Sm3AgSiSe4S3 in P63, temperature: 300
functional: r²SCAN+rVV10
r2SCAN Boltzmann-transport lattice thermal conductivity κ_l along the best-conducting direction at room temperature: 1.90 W/(m·K)
Tr(κ_L)/3 of the isotopically pure material at room temperature (BTE, r2SCAN functional): 1.37 W/(m·K)
relative weight of four-phonon processes in the scattering of heat-conducting phonons at room temperature (r2SCAN Boltzmann transport): 10 %
phonon mean free path at 50% cumulative lattice thermal conductivity at room temperature (BTE, r2SCAN): 21.2 nm
lattice thermal conductivity along the a axis at room temperature from the Boltzmann transport equation with r2SCAN: 1.06 W/(m·K)
b-axis lattice thermal conductivity at room temperature from the Boltzmann transport equation with r2SCAN: 1.06 W/(m·K)

Ti5Ru6Sb3 in R3m
functional: r²SCAN
transport spin polarization (negative if minority spins dominate): 0.0 %
minimum plasma frequency over all directions: 1.00 eV
ω_p (maximum over directions): 1.09 eV
resistivity × mean free path (ρλ): 44.0 10⁻¹⁶ Ω m²
minimum ρλ over the transport axes: 41.4 10⁻¹⁶ Ω m²
resistivity scaling figure of merit ρ_0 × λ (worst axis): 50.3 10⁻¹⁶ Ω m²

orthorhombic LiMgN
functional: r²SCAN
electron density-of-states effective mass: 0.57 mₑ
minimum directional electron effective mass: 0.35 mₑ
largest principal value of the conduction-band effective mass tensor: 0.45 mₑ
energy of the next band above the CBM at the same k-point, relative to the CBM: 0.04 eV
DOS effective mass m_d* for holes: 3.03 mₑ
effective hole mass m_h* along the direction of smallest mass: 0.84 mₑ

TlNp2S6 in Immm
functional: LDA
TDDFT absorption depth at 30.4 nm: 28.2 nm
TDDFT absorption depth at 58.4 nm: 15.9 nm
30.4 nm reflectivity calculated with time-dependent DFT: 0.57 %
58.4 nm reflectivity calculated with time-dependent DFT: 5.6 %
ratio of the absorption depth at 30.4 nm to that at 58.4 nm: 1.8

AgTmGe2Se4 in Cm
functional: r²SCAN+rVV10, at 0 K, by one route
P_sp: 41.0 μC/cm²

Li2PbBi in Fm-3m
functional: r²SCAN
formation energy: -0.37 eV/atom

ordered CrSI0.5Cl0.5 in Pmm2
functional: r²SCAN+rVV10
formation energy: -1.07 eV/atom

Tl2Pb2Ge2O7 in P-3m1
functional: r²SCAN
formation energy: -1.43 eV/atom

epsilon-MoO3
functional: r²SCAN
static relative permittivity: 14.5
experimental value: MoO3 (Pnma): static permittivity 20 (300 K, average over directions)

AgTiI5 in I-4
functional: r²SCAN+rVV10
magnetic moment per atom: 0.00 μB per atom

alpha-Pb3V2O8
functional: r²SCAN
average volume per atom: 15.3 Å3/atom
experimental value: Pb3V2O8 (R-3m): volume 16.27 Å³/atom (diffraction)

LaIO4 in Pc
functional: r²SCAN+D4
lowest zone-center optical phonon frequency: 46 1/cm
highest optical phonon frequency for q → 0 including the nonanalytic term: 818 1/cm
minimum principal static dielectric constant ε_s,min: 13.48